Computed values

Compound; Symmetry; Case; experiment; Functional; Remark; Calculated VBM–CBM gap [eV]
monoclinic Ac4N2S3; C2/m; -; -; HSE06; -; 2.27
NiAs-type NbS; P63/mmc; +2% uniaxial strain along [1-100], other dimensions held; -; r2SCAN+SOC; -; 0.00
cubic Ca4Au; Pm-3m; -; -; HISS; -; 0.00
triclinic Pt4AsP6N; P1; -; -; LAK; -; 0.32
tetragonal Ti4IrCu; P4/mmm; -; -; HSE06; -; 0.00
tetragonal Li2YAlO4; I-42m; lattice parameters set to Li2LaAlO4 values; -; TASK; -; 6.56
tetragonal ordered Cs0.5K0.5NaS; P4mm; -; -; PBEsol+D3; -; 2.23
tetragonal ordered Cs0.5Rb0.5CdP; P4mm; (001)-plane biaxial strain: +0.8%; -; HSE06; -; 1.17
tetragonal YCuOTe; P4/nmm; lattice parameters set to LaCuOTe values; -; TASK; -; 1.92
orthorhombic NbMo2VSi4; Pmm2; -; -; HSEsol+SOC; -; 0.00
orthorhombic TaWTi; Amm2; -; -; r2SCAN+SOC; -; 0.00
orthorhombic ordered InP0.25As0.75; Amm2; -; -; HSEsol; -; 0.48
trigonal ordered Sn0.5Si0.5C3; P3m1; -; -; HSEsol; -; 0.00
BaSr2SnN; P4/mmm; -; -; r2SCAN; -; 0.00
tetragonal ordered Cd0.5Hg0.25Zn0.25Se; P-4m2; -; -; PBE0@PBE; -; 1.75
orthorhombic KLi2Bi; Pmmn; -; -; PBEsol+D3; -; 0.37
trigonal HfZrTiTe6; P312; -; -; LDA; -; 0.00
cubic LiLuRuH6; F-43m; -; -; HLE16; -; 2.96
GaNbO4; C2/m; +4.5% biaxial strain in the (010) plane, other dimensions held; -; HSE06; -; 5.19
monoclinic copper aluminium diselenide; Pm; under 0.5 GPa pressure; CuAlSe2 (chalcopyrite, I-42d) at ambient pressure: band gap 2.71 eV; LDA (VWN); -; 0.75
cubic GeC7; P-43m; -; -; LAK; -; 3.00
BeZn2Se3; P3m1; at 1 GPa; -; QSGW; -; 3.95
orthorhombic BaSr2O3; Immm; -; -; DD-r2SCANH; -; 4.65
orthorhombic ordered Ga0.5Al1.5NBi; Cmm2; -; -; MN15-L; -; 0.00
trigonal GeSb4STe6; P-3m1; -; -; TPSSh; -; 0.45
orthorhombic copper metasilicate; Pmma; (001)-plane biaxial strain: +1%; unstrained CuSiO3 (dehydrated dioptase, R-3): band gap 3.52 eV (powder, 300 K, UV-VIS reflectance); HSE06+D3(BJ); not the ground state; 3.86
ferruccite (sodium fluoroborate); Cmcm; -; -; DD-RSH-CAM; -; 16.07
monoclinic Sn3SSe2; C2/m; lattice parameters set to Pb3SSe2 values; -; HISS+SOC; doubtful: so small a gap may close between the k-points; 0.08
hexagonal Ti3Ag; P63/mmc; -; -; r2SCAN; -; 0.00
rhombohedral Sc6WO12; R-3; -; -; DD-RSH-CAM; -; 5.63
trigonal YNi2P2; P-3m1; -; -; HSE06; -; 0.00
rhombohedral Sc6YInO12; R-3; -; -; HSE06; -; 5.88